revPBE predicts that the neutral point defect Zn(Cd) in CdZn3O4 (space group P3m1, #156) (32-atom cell, chemical potentials of the pure elements) (remark: doubtful: it includes the strain energy of another functional's geometry) has a formation energy E_f of -1.78 eV.
GGA-PBE predicts that TaInSe2(11-20) surface (space group P-6m2, #187) (10.2-Å-thick slab) (remark: doubtful: it includes the strain energy of another functional's geometry) has a specific surface energy of 0.75 J m⁻².
GGA-PBE predicts that GaAl3N3P (space group P3m1, #156) has an elastic Debye temperature θ_D of 633.2 K.
LDA predicts that Mo3Al(010) surface (space group Immm, #71) (8.8-Å-thick slab) has an electronic density of states near the Fermi level (within about 0.2 eV) of 0.904 states/eV per atom.
GGA-PBEsol gives the point defect Zn(Co) in RhCoAl2 (space group P4/mmm, #123) (x_Zn = 25%) an electronic density of states near the Fermi level (within about 0.4 eV) of 0.463 states/eV per atom, an electron spin polarization in an energy window around E_F of 3.11 %, a net spin magnetic moment per cell of 0.942 Bohr magnetons and a largest on-site spin moment of 0.356 Bohr magnetons.
GGA-PBE predicts that the (100) surface of TiW4 (space group C2/m) (6.5 Å film) has an electronic density of states near the Fermi level (within about 0.2 eV) of 1.261 states/eV per atom.
HSE06@PBE gives Ba2HfPbO6 (space group P4/mmm) a computed energy band gap of 3.01 eV.
GGA-PBEsol predicts that the point defect Bi(Sn) in SnSi5Ge6 (space group P3m1, #156) (1 of 4 replaced) has an energy of substitution of 0.86 eV.
revTPSS gives the neutral point defect W(i) in NbWMo2S8 (space group Pmm2, #25) (calculated in a cell of 24 atoms) an electronic density of states near the Fermi level (within about 0.4 eV) of 0.208 states/eV per atom.
WC predicts that the point defect Sn(Ti) (site 1 of 4) in Ti2CN (space group Cmmm, #65) (x_Sn = 12.5%) has an electronic density of states near the Fermi level (within about 0.4 eV) of 0.318 states/eV per atom.
r²SCAN predicts that Li2F(11-20) surface (space group P-3m1, #164) (7.2-Å-thick slab) has an E_vac − E_F of 2.72 eV.
SCAN gives In3AlGa2P5As (space group P1) a harmonic mean of the directional hole effective masses of 0.194 m0.
GGA-PBE predicts that the (100) surface of Sr4As2O (space group I4/mmm) (7.3 Å film) has an average distance from each atom to its closest neighbor of 2.753 Å, a film thickness measured between the outermost atomic centers of 5.355 Å and a minimum interatomic distance of 2.436 Å.
GGA-PBEsol gives the (111) surface of L12 MnNi3 (space group Pm-3m) (4.0 Å film) (remark: doubtful) an electron spin polarization in an energy window around E_F of -51.02 %.
GGA-PBE predicts that α-CuInSe2 has an average volume per atom of 25.5 Å^3/atom. Measurements on it find a volume of 24.30 Å³/atom (293 K, diffraction).
GGA-PBE gives NbWS2Se2 (space group P-6m2, #187) (remark: doubtful: it includes the strain energy of another functional's geometry) a formation energy from the elements of -0.80 eV atom⁻¹.